| Crystal | Symmetry | System | Method | Atomic volume [Å^3/atom] | observed |
|---|---|---|---|---|---|
| scheelite-type PbWO4 | - | - | PET-OMAD-S (machine-learned potential) | 14.8 | volume 14.99 Å³/atom (290 K, diffraction) |
| PbGa2Te4 | I-4m2 | - | SevenNet-0 (machine-learned potential) | 32.4 | - |
| TlBPAs | #160 | under biaxial strain of -1% in the (11-20) plane | GGA-PBEsol | 19.5 | - |
| NaAg3I4 | #215 | under biaxial strain of -0.75% in the (001) plane | PET-MAD-S 1.6 (machine-learned potential) | 37.3 | - |